Calculated properties

Compound, Space group, System, Method, Remark, Result, experiment
double perovskite MoLa2LiO6, -, -, r²SCAN50, doubtful, computed largest energy gap near the Fermi level 5.208 eV, -
BiTl2YS4, No. 10, -, WC, -, computed largest energy gap near the Fermi level 0.666 eV; computed occupied-unoccupied gap 0.666 eV, -
NiBaO3, No. 186, "Ta_{Ba}, 1 in 6", HSE12, -, computed largest energy gap near the Fermi level 3.727 eV; computed occupied-unoccupied gap 3.727 eV; net μ_spin per cell 3 μ_B; largest on-site spin moment 0.966 μ_B, -
W2ZrO8, No. 31, "Ta_{Zr}, 1 in 4", HSE, -, computed largest energy gap near the Fermi level 4.094 eV; net μ_spin per cell 1 μ_B; largest on-site spin moment 0.447 μ_B, undoped W2ZrO8 (P213): optical gap = 4.0 eV (at an unstated temperature)
FeCr3Mn2O8, No. 166, -, HISS, -, computed largest energy gap near the Fermi level 3.414 eV; computed occupied-unoccupied gap 3.414 eV; largest on-site spin moment 4.222 μ_B, -
CuBiO2, Immm, "P substituting for O, 1 in 16", HSE, -, computed largest energy gap near the Fermi level 0.874 eV; computed occupied-unoccupied gap 0.874 eV; net μ_spin per cell 1 μ_B; largest on-site spin moment 0.267 μ_B, -
CdRb2Cl2Br2, No. 139, -, DD-r²SCANH, -, computed largest energy gap near the Fermi level 5.934 eV; computed occupied-unoccupied gap 5.934 eV, -
ZnLaSbS, No. 166, -, HSEsol, -, computed largest energy gap near the Fermi level 0.261 eV; computed occupied-unoccupied gap 0.261 eV, -
Bi2Si3O9, No. 176, "Ru_{Bi}, 1 in 4", HSE, doubtful, computed largest energy gap near the Fermi level 2.401 eV, -
SnZrS3Se, No. 44, "neutral S_{Se}, 24-atom cell", r²SCAN0, -, computed largest energy gap near the Fermi level 1.642 eV; computed occupied-unoccupied gap 1.642 eV, -
HfSc2SiO7, No. 8, "neutral V_{O} (site 2 of 5), 44-atom cell", DD-RSH-CAM, -, computed largest energy gap near the Fermi level 4.149 eV; computed occupied-unoccupied gap 3.921 eV, -
BaLu2O4, Fd-3m, -, r²SCAN, -, computed largest energy gap near the Fermi level 3.368 eV; computed occupied-unoccupied gap 3.368 eV, -